1. ZrNbN2 in R-3m: DFT-r2SCAN E<sub>form</sub> -1.54 eV/atom
2. tetragonal bismuth oxychloride in P4/nmm, #129, (001) slab: r2SCAN+rVV10 ionisation energy I at the semilocal level 7.63 eV, electron affinity (semilocal DFT) 4.61 eV
3. HfO2: monoclinic HfO2 with 1 N and 1 O added, in charge state −1, structure 8da005: PBEsol energy relative to the initial configuration 0.80 eV
4. GaZr<sub>2</sub> in I4/mcm, #140, (211) slab: DFT-r2SCAN γ<sub>surf</sub> 1.79 J/m^2
5. Na<sub>3</sub>YBr<sub>6</sub> (sodium yttrium bromide) in P2<sub>1</sub>/c, #14: r2SCAN+rVV10 mean atomic volume 28.7 Å^3/atom
6. Be<sub>4</sub>Cu<sub>2</sub>Ni<sub>3</sub>Zn<sub>2</sub> in I4/mmm, #139: DFT-r2SCAN (remark: the magnetic order is undecided) magnetic moment 0.02 μB per atom
7. Na<sub>2</sub>P<sub>5</sub>Th<sub>4</sub> in P-3m1, #164: r2SCAN+rVV10 E<sub>form</sub> -1.40 eV/atom
8. Cl<sub>6</sub>GaRh in Fdd2, #43: DFT-HSE06 theoretical VBM–CBM gap 3.56 eV
9. CsH<sub>2</sub>Rb in P4/mmm, #123: r2SCAN+rVV10 density ρ 3.75 g/cc, energy above the lowest-energy combination of other phases 17 meV per atom, cohesive energy 1.84 eV/atom
10. RePd in P-6m2: r2SCAN+rVV10 E<sub>form</sub> 0.14 eV/atom
11. LaMnSi in P4/nmm: DFT-r2SCAN density ρ 5.54 g/cc, energy above the lowest-energy combination of other phases -43 meV per atom, cohesive energy 4.55 eV/atom
12. AsAuBa in P6<sub>3</sub>/mmc, #194, (10-11) slab: r2SCAN+rVV10 γ<sub>surf</sub> 0.86 J/m^2
13. WSe2: monolayer WSe2 with 3 Si added and 2 Se removed, structure 0bdd84: PBEsol energy relative to the initial configuration -2.08 eV
14. RaCuN in P4/mmm, (102) surface: r2SCAN+rVV10 γ<sub>surf</sub> 0.65 J/m^2
15. O<sub>6</sub>ScY<sub>3</sub> in Ia-3, #206: DFT-HSE06 theoretical direct gap E<sub>g</sub>^dir 5.37 eV
16. B<sub>6</sub>Ba<sub>2</sub>O<sub>12</sub>Pb in R-3, #148: r2SCAN+rVV10 magnetic moment 0.00 μB per atom
17. Au<sub>2</sub>CaSc in Fm-3m, #225: r2SCAN+rVV10 density ρ 9.59 g/cc, energy above the lowest-energy combination of other phases 83 meV per atom, cohesive energy 4.26 eV/atom, total density of states (TDOS) at E<sub>F</sub> 0.65 per eV per atom
18. BePt<sub>2</sub> in I4/mmm, #139: DFT-PBE E<sub>form</sub> -0.56 eV/atom
19. UAu2Pb in P63/mmc: DFT-r2SCAN magnetic moment 0.00 μB per atom
20. SiO2: α-quartz with 1 N added and 2 O removed, in charge state +1, structure 2828e4: PBEsol energy relative to the initial configuration -0.04 eV
21. BrClF<sub>4</sub>La<sub>2</sub> in R3m, #160: PBEsol ΔSCF, scaled to measurement Ce³⁺ 4f→5d_1 excitation energy 4.83 eV, photon energy of Ce(III) 5d-4f luminescence 4.18 eV
22. CaRh2As2 in I4/mmm: DFT-PBE magnetic moment 0.00 μB per atom
23. Ba2TeSe in R-3m: r2SCAN+rVV10 mean atomic volume 39.5 Å^3/atom
24. B<sub>5</sub>BeTa<sub>3</sub> in Amm2, #38: DFT-r2SCAN density ρ 11.98 g/cc, energy above the lowest-energy combination of other phases 24 meV per atom, cohesive energy 7.23 eV/atom, total density of states (TDOS) at E<sub>F</sub> 0.21 per eV per atom
25. Au<sub>4</sub>CsCu<sub>4</sub> in P4/mmm, #123: DFT-PBE mean atomic volume 21.0 Å^3/atom
26. BaYSi4N7 in P63mc: DFT-r2SCAN mean atomic volume 12.1 Å^3/atom [expt.: volume 11.84 Å³/atom (diffraction)]
27. CuAu-I AlAs<sub>2</sub>Ga: DFT-HSE06 theoretical VBM–CBM gap 1.88 eV
28. Au<sub>2</sub>Yb in Imma, #74: r2SCAN+rVV10 magnetic moment 0.00 μB per atom
29. carbon-doped GaP with a dopant concentration of 10^18.1 cm⁻³, annealed at 500 °C after growth at 1000 °C, an anion share of 0 and a hydrogen pressure of 10^−2 bar: HSE (33% exact exchange) defect calculations acceptor level above the valence band maximum 0.0393 eV
30. La2YIr3Sn3 in Amm2, (010) surface: DFT-PBE γ<sub>surf</sub> 1.06 J/m^2
31. VOF3 in Cc, (20-1) surface: r2SCAN+rVV10 γ<sub>surf</sub> 0.23 J/m^2
32. CaB<sub>4</sub>O<sub>7</sub> (calcium tetraborate) in Pmn2<sub>1</sub>, #31, (210) slab: DFT-r2SCAN γ<sub>surf</sub> 1.21 J/m^2